{"formula": "scheelite-type silver(I) perrhenate", "xc": "PBE0+D3(BJ)", "calculated widest gap near the Fermi level [eV]": 4.368, "calculated gap between filled and empty levels [eV]": 4.368}
{"formula": "Sc2TiSiO7", "sg": "Cm, no. 8", "case": "(010) slab, 4.4 Å film", "xc": "rigid-ion Morse (force field)", "surface energy [J/m2]": 1.59}
{"formula": "gadolinium mononitride", "case": "slab model of the (001) surface, about 12 Å thick", "xc": "DFT-PBE", "density of states within about 0.2 eV of the Fermi level [states/eV per atom]": 0.025, "spin polarisation near the Fermi level [%]": 62.42, "largest spin moment on one atom [μB]": 6.938}
{"formula": "Mg2TiSiO6", "sg": "Cm, no. 8", "xc": "WC", "volume [Å³/atom]": 9.9}
{"formula": "Li2CdSiO4", "sg": "Pmn21", "xc": "MACE-MPA-0 (machine-learned potential)", "shear modulus (Hill average) [GPa]": 40.03, "Young's modulus (Hill average) [GPa]": 102.8, "highest zone-centre vibration of the computed cell [cm⁻¹]": 860.9}
{"formula": "TiSiN2S", "sg": "Cm, no. 8", "xc": "DFT (LDA)", "calculated band gap [eV]": 1.19}
{"formula": "potassium palladium carbide (K2PdC2)", "sg": "P-3m1, no. 164", "xc": "DFT-PBEsol", "calculated widest gap near the Fermi level [eV]": 1.485, "calculated gap between filled and empty levels [eV]": 1.485, "expt.": "optical gap 2.55 eV (at the absorption edge's inflection point, at an unstated temperature, by diffuse reflectance, on a powder)"}
{"formula": "Ba2ScTaS6", "sg": "R-3", "case": "(11-20) surface, 7.1 Å film", "xc": "DFT-PBE", "electron affinity [eV]": 4.41}
{"formula": "wurtzite-derived zinc silicon nitride", "case": "(010) slab, 9.4 Å film", "xc": "PBE+D3(BJ)", "electron affinity [eV]": 3.52}
{"formula": "hafnium zirconium carbide (HfZrC2)", "sg": "P4/mmm, no. 123", "case": "(110) slab, 7.0 Å film", "xc": "DFT-PBEsol", "remark": "doubtful: it includes the strain energy of another functional's geometry", "surface energy [J/m2]": 1.93}
{"formula": "TaTe4", "sg": "P4/mcc", "xc": "DFT-r2SCAN", "bulk modulus [GPa]": 39}
{"formula": "boron monoarsenide", "case": "neutral As monovacancy in a sheet, 32-atom cell", "xc": "DFT-PBEsol", "net spin moment of the cell [μB]": 1, "largest spin moment on one atom [μB]": 0.159}